Computed values

Compound & Symmetry & Case & Method & Remark & Result & measured \\
\hline
Hf3 S1 Se1 Te4 & #156 & - & mTASK & - & density of electronic states g(E) within roughly 0.2 eV on either side of the Fermi level 0.078 states/eV per atom & - \\
TiSi$_{3}$O$_{8}$ & P2/m, No. 10 & +1% biaxial strain parallel to (001) & DFT (PBEsol) & - & average volume per atom 9 Å³ per atom & - \\
ZnMgS$_{2}$ & P3m1, No. 156 & - & PET-MAD-S 1.6 (machine-learned potential) & - & lowest optical phonon frequency at Γ (imaginary shown as negative) 79.86 1/cm & - \\
NiCaO$_{3}$ & Pm-3m, No. 221 & - & hybrid DFT (HSE06) & doubtful & density of electronic states g(E) within roughly 0.2 eV on either side of the Fermi level 0.335 states/eV per atom; G$_{H}$ 57.16 GPa; Hill-averaged Young's modulus 152.8 GPa; single-crystal elastic constant C11 226.0 GPa; single-crystal elastic constant C12 120.3 GPa; single-crystal elastic constant C44 60.23 GPa & - \\
Cd4SSe2Te & P4/mmm & at 4.5 GPa & OFR2 & - & density of electronic states g(E) within roughly 0.2 eV on either side of the Fermi level 0.125 states/eV per atom & - \\
Bi2Ir2O7 & Fd-3m & - & r²SCAN-L & - & density of electronic states g(E) within roughly 0.4 eV on either side of the Fermi level 0.358 states/eV per atom & - \\
PbFe$_{5}$ & Cmmm, No. 65 & - & DFT-LDA & - & net magnetic moment μ 2.1 μB/atom & - \\
tetragonal SiS$_{2}$ & I-42d, No. 122 & - & r²SCAN+D3(BJ)-ATM & - & computed band gap 3.4 eV & - \\
Cd$_{2}$Mg$_{2}$CsAs$_{3}$ & P4mm, No. 99 & - & DFT (r2SCAN) & - & formation energy -0.6 eV/atom & - \\
GaAl$_{2}$ScN$_{4}$ & Cmmm, No. 65 & - & SevenNet-l3i5 (machine-learned potential) & - & average volume per atom 10 Å³ per atom & - \\
NbHf$_{2}$Se$_{2}$Te$_{4}$ & P3m1, No. 156 & +1.5% biaxial strain parallel to (0001) & r²SCAN+D3(BJ) & - & density of electronic states g(E) within roughly 0.2 eV on either side of the Fermi level 0.373 states/eV per atom; E$_{strain}$ 3.469 meV atom⁻¹; mean in-plane normal stress in the tension-positive convention 1.493 GPa & - \\
PuSi2 & P6/mmm & - & HISS & not the ground state & computed band gap 0.0 eV & - \\
AgCd2AlSe4 & Cm & -3% uniaxial strain along [100] & DFT (PBEsol) & - & E$_{strain}$ 2.874 meV atom⁻¹; tension-positive uniaxial stress -1.067 GPa & - \\
LaBaNaBr$_{6}$ & P3, No. 143 & -1% biaxial strain parallel to (0001) & HSE06+BSE & doubtful & E$_{b}$^exc of the direct-exciton ground state 0.959 eV; excitation energy of the lowest-lying bright excitonic state 4.432 eV; BSE refractive index at 589 nm 2.052 & - \\
Sb$_{2}$Ga$_{3}$P$_{4}$As & R3m, No. 160 & - & PET-OMAD-S (machine-learned potential) & - & formation energy -0.1 eV/atom & - \\
AlMo$_{2}$Ti$_{3}$ & P4/mmm, No. 123 & pressure: 4 GPa & hybrid DFT (HSE06) & - & density of electronic states g(E) within roughly 0.2 eV on either side of the Fermi level 0.664 states/eV per atom & - \\
Ti$_{8}$C$_{2}$N$_{3}$ & C2/m, No. 12 & +1.5% biaxial strain parallel to (001), zero out-of-plane strain & DFT (r2SCAN) & - & computed band gap 0.0 eV & - \\
TiHf$_{3}$N$_{2}$ & Amm2, No. 38 & - & DFT (PBEsol) & - & density of electronic states g(E) within roughly 0.2 eV on either side of the Fermi level 0.440 states/eV per atom & - \\
C$_{4}$H$_{9}$Cl$_{2}$F$_{3}$O$_{3}$PTeSb & P2$_{1}$/c, No. 14 & - & r²SCAN+D3(BJ) & - & electron effective mass 1.34 m0 & - \\
HgBe$_{3}$S$_{4}$ & P-43m, No. 215 & - & DFT (r2SCAN) & - & harmonic average of the effective mass of holes over crystal directions 0.534 m0; G$_{H}$ 40.97 GPa; Hill-averaged Young's modulus 106.1 GPa; single-crystal elastic constant C11 128.4 GPa; single-crystal elastic constant C12 65.13 GPa & - \\
PdPt$_{2}$Fe$_{3}$ & Imma, No. 74 & spin-unpolarized & DFT (r2SCAN) & - & computed band gap 0.0 eV & - \\
PtTiSi$_{2}$ & Pmmm, No. 47 & - & DFT (PBEsol) & - & density of electronic states g(E) within roughly 0.2 eV on either side of the Fermi level 0.544 states/eV per atom; mean Fermi velocity ⟨v$_{F}$⟩ 4.472 10⁵ m/s; G$_{H}$ 34.31 GPa; Hill-averaged Young's modulus 96.68 GPa; polycrystalline Poisson's ratio ν (Hill average) 0.409; longitudinal sound velocity v$_{l}$ (polycrystalline) 5.000 km/s & - \\
Ag$_{5}$F$_{4}$I & I4/m, No. 87 & +2.25% biaxial strain parallel to (001), zero out-of-plane strain & hybrid DFT (HSE06) & - & avg. NN distance r$_{NN}$ 2.383 Å; shortest I nearest-neighbour distance 2.748 Å; largest I–ligand distance in the first coordination shell 2.869 Å & - \\
M-carbon (C) & C2/m & - & DFT (PBEsol) & - & average volume per atom 6 Å³ per atom & C (Fd-3m): volume = 5.67 Å³/atom (diffraction) \\
ZrS & P6$_{3}$mc, No. 186 & - & PET-OMat-S (machine-learned potential) & - & formation energy -1.1 eV/atom & - \\
Bi$_{2}$CN$_{2}$O$_{2}$ & P6$_{3}$/mmc, No. 194 & - & DFT (r2SCAN) & doubtful & electron effective mass 0.66 m0 & - \\
CsNaOsO4 & I-4 & - & BLYP & - & electron effective mass 3.92 m0 & - \\
C$_{18}$H$_{4}$F$_{4}$N$_{4}$S$_{4}$ & P-1, No. 2 & pressure: 1.5 GPa & rVV10 & doubtful & electron effective mass 1.60 m0 & - \\
ScLaMgO$_{4}$ & Aem2, No. 39 & - & DFT (PBEsol) & - & average volume per atom 12 Å³ per atom & - \\
Cu$_{4}$AuRh & Pmmm, No. 47 & -3% biaxial strain parallel to (001) & DFT (PBEsol) & - & average volume per atom 13 Å³ per atom & - \\
Ti$_{2}$HfSi$_{3}$ & C2, No. 5 & - & hybrid DFT (HSE06) & doubtful: it includes the strain energy of another functional's geometry & formation energy -0.8 eV/atom & - \\
CrNb$_{3}$Ti$_{2}$N$_{6}$ & P3m1, No. 156 & constrained to the Hf$_{2}$Nb$_{3}$CrN$_{6}$ lattice & DFT (PBEsol) & - & density of electronic states g(E) within roughly 0.4 eV on either side of the Fermi level 0.475 states/eV per atom; spin polarization P close to the Fermi level 3.82 %; largest local magnetic moment (spin contribution) 2.195 μB & - \\